TiCo2Mn (space group Fm-3m), neutral Co-on-Mn antisite, 32-atom cell
functional: LDA
remark: doubtful
density of states within about 0.4 eV of the Fermi level: 0.858 states/eV per atom
net spin moment of the cell: 34.86 μB

Sc3V3Tl2C2 (space group P-4m2), Au substituting for Tl (next to 8 Sc and 4 V), 25% Au
functional: PBE
density of states within about 0.4 eV of the Fermi level: 0.630 states/eV per atom
spin polarisation near the Fermi level: 9.07 %
net spin moment of the cell: 6.341 μB
largest spin moment on one atom: 1.032 μB

Ru2Cl3Br3 (space group Amm2), neutral Br vacancy (V_Br) (site 2 of 2), 32-atom supercell
functional: LDA
remark: doubtful
density of states within about 0.4 eV of the Fermi level: 0.651 states/eV per atom

In6N5P (space group P3m1)
functional: PBE+D3
density of states within about 0.4 eV of the Fermi level: 0.067 states/eV per atom

NbWS2Te2 (space group P3m1)
functional: revPBE
remark: doubtful
density of states within about 0.4 eV of the Fermi level: 0.450 states/eV per atom

AlB2-type YB2 (space group P6/mmm), ε_biaxial = -1%, strain plane (0001)
functional: LDA
density of states within about 0.4 eV of the Fermi level: 0.364 states/eV per atom

Fe2Co3 (space group I4/mmm)
functional: PBE
density of states within about 0.4 eV of the Fermi level: 0.783 states/eV per atom
spin polarisation near the Fermi level: -59.83 %
largest spin moment on one atom: 2.716 μB

Au3In2Ga4 (space group P-3m1)
functional: r²SCAN
density of states within about 0.4 eV of the Fermi level: 0.307 states/eV per atom

La2Al3In (space group Pmm2), Ge substitutional on Al (Ge_Al) (next to 3 Al), on 1 of 12 sublattice sites
functional: r²SCAN
density of states within about 0.4 eV of the Fermi level: 0.516 states/eV per atom

TaAl3 (space group Cmmm)
functional: SCAN
density of states within about 0.4 eV of the Fermi level: 0.451 states/eV per atom

Hf2Mo2C3 (space group R3m)
functional: PBEsol
density of states within about 0.4 eV of the Fermi level: 0.445 states/eV per atom

WMoAs2I2 (space group Pm)
functional: PBE+D3(BJ)
density of states within about 0.4 eV of the Fermi level: 0.431 states/eV per atom

CaHg (space group Cmmm), neutral Ca-on-Hg antisite (Ca_Hg), +1% biaxial strain in the (110) plane, 32-atom supercell
functional: PBEsol
density of states within about 0.4 eV of the Fermi level: 0.625 states/eV per atom

R8 Ge, substitutional Mn atom (Mn_Ge) (site 1 of 2), 12.5% Mn doping, +2.4% biaxial strain in the (0001) plane
functional: LDA
density of states within about 0.4 eV of the Fermi level: 0.486 states/eV per atom
net spin moment of the cell: 0.000 μB
largest spin moment on one atom: 0.000 μB

TaNbC2 (space group P-6m2), neutral Nb-on-Ta antisite (Nb_Ta), 32-atom supercell
functional: LDA
density of states within about 0.4 eV of the Fermi level: 0.385 states/eV per atom

WTiGe2 (space group Pmm2)
functional: LAK
density of states within about 0.4 eV of the Fermi level: 0.404 states/eV per atom

ZrSnS4 (space group P2/m)
functional: PBE
density of states within about 0.4 eV of the Fermi level: 0.121 states/eV per atom

HfZrAs4 (space group Pmn21)
functional: PBEsol
density of states within about 0.4 eV of the Fermi level: 0.174 states/eV per atom

B11 TiAg (space group P4/nmm), In substitutional on Ag (In_Ag), doped with 12.5% indium
functional: r²SCAN
density of states within about 0.4 eV of the Fermi level: 0.543 states/eV per atom

TaWMo2 (space group Fm-3m)
functional: LAK
density of states within about 0.4 eV of the Fermi level: 0.455 states/eV per atom

Mo2SeTe3 (space group P21/m), neutral Te vacancy (site 3 of 3), 24-atom cell
functional: rev-vdW-DF2
density of states within about 0.4 eV of the Fermi level: 0.403 states/eV per atom

MgZn2As2P4 (space group P-42m)
functional: LDA
density of states within about 0.4 eV of the Fermi level: 0.249 states/eV per atom

infinite-layer SrFeO2 (space group P4/mmm)
functional: LDA
density of states within about 0.4 eV of the Fermi level: 0.489 states/eV per atom
spin polarisation near the Fermi level: -65.09 %
largest spin moment on one atom: 2.758 μB
observed: ordered moment 3.6 μB (for Fe, at 10 K, by neutron diffraction, on a powder)

bcc Ta, neutral C interstitial defect (C_i), 32-atom supercell
functional: PBE
density of states within about 0.4 eV of the Fermi level: 1.098 states/eV per atom